First-principles data

revPBE predicts that Pb2GeSn (Pmm2) has a computed bandgap of 0.00 eV.
PBEsol gives Si3Ge2Sn (Imm2) (+0.5% biaxial strain in the (001) plane) (remark: doubtful: the gap is so narrow that the bands may be crossed or inverted) a computed bandgap of 0.11 eV.
revPBE+D3(BJ) predicts that cristobalite-type boron arsenate has a computed bandgap of 4.69 eV.
GW (G₀W₀@LDA) predicts that rock-salt BaS (Fm-3m) (+1% uniaxial strain along [110]) has a computed bandgap of 3.49 eV. In experiments on unstrained BaS (rock salt, Fm-3m), the band gap is 3.8 eV.
r2SCAN gives WTiLi2O6 (P4/m) a computed bandgap of 1.95 eV.
RPBE predicts that HfN (Fm-3m) (on the lattice of TiN) has a computed bandgap of 0.00 eV.
PBEsol+U gives InMg6LiO8 (P4/mmm) a computed bandgap of 2.04 eV.
PBE gives Zr2LiS4 (C2/m) (-1.2% biaxial strain in the (100) plane) a computed bandgap of 0.00 eV.
PBE gives C15 Co2Hf (Fd-3m) (no spin) a computed bandgap of 0.00 eV.
PBE predicts that MnMoO4 (Cmmm) has a computed bandgap of 0.00 eV.
LDA predicts that Ga6AlP2As5 (R3m) (+2% uniaxial strain along [0001], other dimensions held) has a computed bandgap of 0.56 eV.
LDA predicts that BiNbK2O6 (R3) has a computed bandgap of 1.22 eV.
PBE predicts that GaAlO3 (R-3) (+1.5% biaxial strain in the (0001) plane) has a computed bandgap of 3.45 eV. In the lab, GaAlO3 (alloy, R-3c) shows a band gap of 6.45 eV (film, XPS energy-loss onset).
GLLB-SC gives a free-standing 2D crystal of lead(II) oxide (PbO) (+2% biaxial strain in its plane) a computed bandgap of 4.82 eV.
PBE predicts that ZnBa2O3 (C2/c) has a computed bandgap of 2.80 eV.
PW91 predicts that MoSeTe (P63mc) has a computed bandgap of 0.55 eV.
PBE+D3(BJ) predicts that Al2Mg (Cmmm) (remark: doubtful: the cell isn't fully relaxed) has a computed bandgap of 0.00 eV.
GFN1-xTB (tight binding) predicts that SnSi7 (Pm) (+0.75% biaxial strain in the (100) plane) (remark: doubtful: so small a gap may close between the k-points) has a computed bandgap of 0.03 eV.
PBEsol predicts that AlInHgTe4 (I-4) has a computed bandgap of 0.95 eV.
LDA gives SnSi6C7 (R3m) (+2.25% shear strain between [0001] and [1-100]) a computed bandgap of 0.65 eV.
HSE03 predicts that a free-standing 2D crystal of Sn2ZrS6 (on the lattice of TiSn2S6) has a computed bandgap of 1.53 eV.
HSEsol predicts that NbRbS3 (Amm2) (remark: doubtful: the step to a band edge, which was taken from another method's bands, may not hold here) has a computed bandgap of 0.59 eV.
HSE06+D3(BJ) gives TaSbO5 (Pm) a computed bandgap of 3.02 eV.
GW (G₀W₀@PBEsol) gives SnSiO4 (Cmmm) (on the lattice of TiSiO4) a computed bandgap of 5.02 eV.